layered hexagonal (held flat) GaN with compensating vacancies on 4.17% of the cation sites and compensating vacancies on 4.17% of the N sites, σ = 0, Ga46N46 supercell / DFT (LDA) / lattice constant a: 3.287 Å / lattice constant c: 4.657 Å
rock salt GaN with Zn on 8.33% of the cation sites and O on 8.33% of the anion sites, stress-free, one quasi-random Ga44Zn4N44O4 cell / DFT-PBEsol (remark: not checked against measurements) / lattice constant a: 4.230 Å
naldrettite (Pd2Sb), a < c < b / DFT-r2SCAN / lattice constant a: 3.453 Å / lattice constant b: 17.555 Å / lattice constant c: 6.964 Å [measured: a = 3.354, b = 17.444, c = 6.909 Å (X-ray diffraction, on the paper's own axes)]
YCu4In [F-43m, No. 216] / DFT-r2SCAN / lattice constant a: 7.178 Å